Computed values

Formula & Space group & System & Functional & Remark & V/N [Å3/atom] & experiment \\
\hline
Ga2At3 & I41/amd & -0.75% biaxial strain in the (110) plane & DFT-LDA & - & 34.4 & - \\
Cd3STe2 & Imm2 & - & DFT (PBEsol) & - & 30.7 & - \\
delafossite CuInO2 & R-3m & +0.5% uniaxial strain along [0001] & r²SCAN-L & - & 13.9 & unstrained CuInO2 (R-3m): volume = 13.60 Å³/atom (diffraction) \\
SiGe4C & P3m1 & uniaxially strained by +2.25% along [1-100] & HSE06 hybrid DFT & - & 18.9 & - \\
Ti4C2PSe & P-6m2 & - & r2SCAN meta-GGA & - & 13.0 & - \\
Sc4PAsBi2 & P2/m & at 1.5 GPa & DFT (PBEsol) & - & 21.9 & - \\
Hf2Sb & I4/mmm & - & r2SCAN meta-GGA & - & 21.7 & - \\
Heusler TiRu2Sn & Fm-3m & - & HSEsol & - & 14.7 & - \\
Pb2Cu2ScCa & P-3m1 & - & r²SCAN-L & - & 22.3 & - \\
Ag2Mn & P4/nmm & - & HSE06 hybrid DFT & not the ground state; doubtful & 17.8 & - \\
In2MoNaF6 & Fm-3m & - & DFT (PBEsol) & - & 15.7 & - \\
wurtzite HgSe & P63mc & - & PET-OMAD-S (machine-learned potential) & - & 28.8 & HgSe (F-43m): volume = 28.15 Å³/atom (diffraction) \\